{"formula": "Na₂InAsIBr₅", "sg": "P1", "xc": "PET-MAD-S 1.6 (machine-learned potential)", "cell volume per atom [A^3/atom]": 32.8}
{"formula": "MgZnHg₂SeTe₃", "sg": "Pmm2", "xc": "r2SCAN meta-GGA", "CBM effective mass [m_e]": 0.07}
{"formula": "BaCo₂F₆", "sg": "P-31m", "case": "uniaxial strain ∥ [11-20]: +1.6%", "xc": "PBEsol+DMFT", "largest paramagnetic-state d-shell local moment at long times [μ_B]": 2.933, "largest instantaneous d-electron local moment [μ_B]": 2.944}
{"formula": "HfRh₆Ga", "sg": "P4/mmm", "xc": "MS0", "remark": "doubtful: it includes the strain energy of another functional's geometry", "ΔHf [eV per atom]": -0.57}
{"formula": "Ga₂AlPAs₂", "sg": "P3m1", "xc": "PBEsol+SOC", "directional harmonic mean hole mass ⟨1/mh*⟩⁻¹ [m_e]": 0.138}
{"formula": "Sc₄Zr₂Al₂ON", "sg": "I4/mmm", "case": "with the lattice vectors of Sc₄Zr₂In₂ON", "xc": "GGA-PBEsol", "mean nearest-neighbour (NN) spacing [Å]": 2.377, "average Al-site bond length (12 nearest neighbors) [Å]": 3.126}
{"formula": "K₂B₂ZrO₆", "sg": "R-3m", "xc": "r2SCAN meta-GGA", "cell volume per atom [A^3/atom]": 12.9, "expt.": "volume 12.83 Å³/atom (diffraction)"}
{"formula": "ordered MgSe₀.₄Te₀.₆", "sg": "I-4m2", "case": "with the lattice vectors of Mg₅S₂Te₃", "xc": "GGA-PBEsol", "lowest optical phonon frequency at Γ (imaginary shown as negative) [cm^-1]": 32.92, "ε∞ (isotropic average)": 5.411, "long-wavelength refractive index n∞ averaged over polarisation directions": 2.326, "birefringence n∥ − n⊥ relative to the optic axis": 0.000}
{"formula": "Zn₄Sn₃GeN₈", "sg": "P1", "xc": "PET-MAD-S 1.6 (machine-learned potential)", "Voigt–Reuss–Hill shear modulus [GPa]": 75.80, "E_VRH [GPa]": 195.3, "maximum zone-centre phonon frequency ω_max of the modelled cell [cm^-1]": 695.1, "mixing enthalpy with respect to Pna21 ZnGeN₂ and Pna21 ZnSnN₂ [meV per atom]": 10.19, "Hill-averaged Poisson ratio": 0.288, "polycrystalline longitudinal sound velocity [km/s]": 6.289}
{"formula": "PbTiF₆", "sg": "Fm-3m", "case": "with the lattice vectors of CaTiF₆", "xc": "PET-MAD-S 1.6 (machine-learned potential)", "lowest optical phonon frequency at Γ (imaginary shown as negative) [cm^-1]": -135.7}
{"formula": "ZrCu2Ga", "sg": "Fm-3m", "xc": "HSE06 hybrid DFT", "lowest optical phonon frequency at Γ (imaginary shown as negative) [cm^-1]": 142.5}
{"formula": "VWSi₂C₄", "sg": "P3m1", "xc": "GGA-PBEsol", "ΔHf [eV per atom]": 0.08}